Lattice constant a: calculated and measured

trigonal Te (P3221): expt.: 4.457 Å (hexagonal) | calculated: r2SCAN 4.62 Å; PBE 4.505 Å; LDA 4.285 Å; rev-vdW-DF2 4.395 Å; PBEsol 4.314 Å
ThRhAl (P-62m): expt.: 7.183 Å (Fe2P type); 7.183 Å | calculated: r2SCAN 7.163 Å
MnFeAs (P-62m): expt.: 6.263 Å (diffraction) | calculated: PBEsol 6.203 Å; PBE 6.377 Å; r2SCAN 6.391 Å
rock-salt LaTe (Fm-3m): expt.: 6.41 Å (rock-salt); 6.422 Å (diffraction); 6.435 Å | calculated: PBE0 6.455 Å; HSE06+D3 6.339 Å; LDA 6.344 Å; r2SCAN 6.491 Å; HSE06 6.456 Å